DFT results

## ScRu3Sn2 (P-3m1)
GGA-PBEsol results
calculated band gap: 0.00 eV

## Pt$_{3}$S$_{4}$Te$_{2}$ (C2/m)
r2SCAN+D3(BJ) results
lattice constant a: 6.364 Å
lattice constant b: 11.07 Å
lattice constant c: 5.661 Å

## Ti$_{2}$TaGe$_{2}$ (P4/mbm)
PET-OMAD-S (machine-learned potential) results
lowest optical phonon at the zone centre (negative if imaginary): 89.80 cm⁻¹

## Ti2Se3 (P21/m), (010) surface, 5.3 Å film
r2SCAN+D3(BJ) results
electron affinity: 4.85 eV

## chalcopyrite-type zinc germanium diphosphide, Cd$_{Ge}$ defect, 1/8 substitution
PET-MAD-S 1.6 (machine-learned potential) results
substitution energy: 1.33 eV

## SrY$_{2}$F$_{8}$ (P4/mmm), Y$_{i}$[0] defect, supercell size: 33 atoms
GGA-PBEsol results
largest shift of a host atom: 0.344 Å

## Rb$_{2}$Al$_{2}$Se$_{3}$S (P1)
r²SCAN results
bulk modulus: 16 GPa

## CaYSn$_{2}$ (P4/mmm), La$_{Y}$ defect, with 25% lanthanum
PBEsol+D3(BJ) results
density of states within about 0.4 eV of the Fermi level: 0.568 states/eV per atom

## bismuth cuprate (I4/mmm), (100) surface plane, film thickness 7.8 Å
HSE results
work function: 5.33 eV
measured: Bi2CuO4 (P4/ncc): work function 5.79 eV (film, UPS secondary-electron cutoff)

## TiNbGa6 (P4/mmm), Pb substituting for Ga (next to 8 Ga and 4 Nb), 1 in 24
GGA-PBEsol results
density of states within about 0.4 eV of the Fermi level: 0.273 states/eV per atom

## Mn$_{2}$Ge (P6$_{3}$/mmc), (10$\bar{1}$0) surface plane, film thickness 10.7 Å
GGA-PBEsol results
mean distance to the nearest neighbour: 2.414 Å
distance between the film's outermost nuclei: 9.792 Å
shortest distance between two atoms: 2.342 Å

## Ag$_{3}$CuF$_{8}$ (R$\bar{3}$m)
MS-B86bl results
remark: doubtful: the run may have ended in a false, metastable or unconverged electronic or spin state
largest spin moment on one atom: 0.000 μB

## MoRh$_{8}$ (I4/mmm)
MACE-MPA-0 (machine-learned potential) results
volume: 14.4 Å³/atom

## KNa$_{4}$I$_{5}$ (Immm), (100) surface plane, film thickness 9.2 Å
HSE12 results
remark: doubtful: it includes the strain energy of another functional's geometry
surface energy: 0.19 J/m2

## β-indium(II) selenide, Ta$_{Se}$ defect, 1/16 substitution
HSE results
calculated widest gap near the Fermi level: 0.419 eV
calculated gap between filled and empty levels: 0.022 eV
net spin moment of the cell: 1 μB
largest spin moment on one atom: 0.419 μB
measured: InSe (P63/mmc): band gap 1.34 eV (as the energy of the lowest free exciton, at 17 K, by optical absorption, on a single crystal)

## chalcopyrite copper indium disulfide (I$\bar{4}$2d), Hf$_{Cu}$ defect, 1/8 substitution
HSE results
substitution energy: 1.84 eV

## Sc$_{5}$PdNi$_{4}$ (P4/mmm), (110) surface plane, film thickness 4.5 Å
HSE results
work function: 3.21 eV

## reidite (zirconium(IV) silicate) (I4$_{1}$/a), Cu$_{Zr}$ defect, 1/8 substitution
r²SCAN results
lattice constant a: 4.725 Å
lattice constant c: 10.59 Å
change in volume per atom: 0.009 %

## Al4PAs3 (I-42m), neutral Al-on-As antisite (site 2 of 2), 64-atom cell, from the pure elements
WC results
remark: doubtful: it includes the strain energy of another functional's geometry
defect formation energy: 3.81 eV

## GeSb$_{4}$Se$_{4}$ (P$\bar{3}$m1), Pb$_{Ge}$ defect, 1/4 substitution
r2SCAN+rVV10 results
remark: doubtful
lattice constant c: 16.91 Å

## ScInN2 (Pmc21), neutral Sc interstitial, 32-atom cell, from the pure elements
HSE results
remark: doubtful: it includes the strain energy of another functional's geometry
defect formation energy: 2.30 eV

## Al2Te2ClBr (Cm), neutral Al vacancy (next to 1 Br), 36-atom cell, from the pure elements
MACE-MPA-0 (machine-learned potential) results
remark: doubtful: it includes the strain energy of another functional's geometry
defect formation energy: 3.03 eV

## YScIr (P-62m), (10-10) surface, 6.1 Å film
vdW-DF-C09 results
density of states within about 0.2 eV of the Fermi level: 1.190 states/eV per atom

## BaPd$_{4}$Bi$_{2}$ (P4$_{2}$/mnm), Cd$_{Bi}$ defect, 1/8 substitution
GGA-PBEsol results
density of states within about 0.4 eV of the Fermi level: 0.546 states/eV per atom